When VRh (space group Cmmm, No. 65) ((100) biaxial strain, ε = +3%) is calculated with r²SCAN, the density of states within about 0.2 eV of the Fermi level is 0.517 states/eV per atom, the mean Fermi velocity is 3.136 10⁵ m/s, the energy relative to the unstrained cell is 26.32 meV/atom and the mean in-plane stress, positive in tension is 10.24 GPa.

When RhIn2 (space group Fm-3m, No. 225) is calculated with LDA, the density of states within about 0.2 eV of the Fermi level is 0.502 states/eV per atom and the mean Fermi velocity is 8.643 10⁵ m/s.

Experimentally, LaMn2Si2 (I4/mmm) has an ordered moment of 2.4 μB (for Mn, 2 K, neutron diffraction). When LaMn2Si2 (space group I4/mmm, No. 139) is calculated with WC, the density of states within about 0.2 eV of the Fermi level is 0.600 states/eV per atom, the spin polarisation near the Fermi level is -3.10 % and the largest spin moment on one atom is 1.757 μB.

When HfZnAl2 (space group I4/mmm) is calculated with rSCAN, the density of states within about 0.2 eV of the Fermi level is 0.601 states/eV per atom and the mean Fermi velocity is 5.367 10⁵ m/s.

When MgRuPdIn (space group F-43m, No. 216) ((111) biaxial strain, ε = -1.6%) is calculated with optB88-vdW, the density of states within about 0.2 eV of the Fermi level is 0.446 states/eV per atom, the mean Fermi velocity is 5.254 10⁵ m/s, the energy relative to the unstrained cell is 6.989 meV/atom and the mean in-plane stress, positive in tension is -4.419 GPa.

We ran r²SCAN+rVV10 on WRu2Ni (space group P4/mmm) and found that its density of states within about 0.2 eV of the Fermi level is 0.515 states/eV per atom and its mean Fermi velocity is 5.087 10⁵ m/s.

We ran r²SCAN on Sn (tin) (space group Pm-3n, No. 223) and found that its density of states within about 0.2 eV of the Fermi level is 0.574 states/eV per atom.

When ZrRhNiCu (space group Pmmm, No. 47) (+3% strain applied along the [001] axis) is calculated with PBEsol, the density of states within about 0.2 eV of the Fermi level is 0.221 states/eV per atom, the mean Fermi velocity is 3.650 10⁵ m/s, the energy relative to the unstrained cell is 6.696 meV/atom and the uniaxial stress, positive in tension is 5.457 GPa.

We ran HSE06 on WFe5 (space group P-62m, No. 189) and found that its density of states within about 0.2 eV of the Fermi level is 0.698 states/eV per atom, its shear modulus (Hill average) is 167.7 GPa, its Young's modulus (Hill average) is 430.5 GPa, its elastic constant C11 is 553.5 GPa, its elastic constant C12 is 263.3 GPa and its elastic constant C13 is 181.6 GPa.

We ran rev-vdW-DF2 on NbMoRu (space group P4/nmm) and found that its density of states within about 0.2 eV of the Fermi level is 0.763 states/eV per atom.

We ran LDA on WN (tungsten mononitride) (space group Cm, No. 8) and found that its density of states within about 0.2 eV of the Fermi level is 0.128 states/eV per atom.

We ran OFR2 on Zr2CO (space group R-3m, No. 166) (+1% strain applied along the [0001] axis) and found that its density of states within about 0.2 eV of the Fermi level is 0.303 states/eV per atom, its mean Fermi velocity is 6.513 10⁵ m/s, its energy relative to the unstrained cell is 0.797 meV/atom and its uniaxial stress, positive in tension is 2.426 GPa.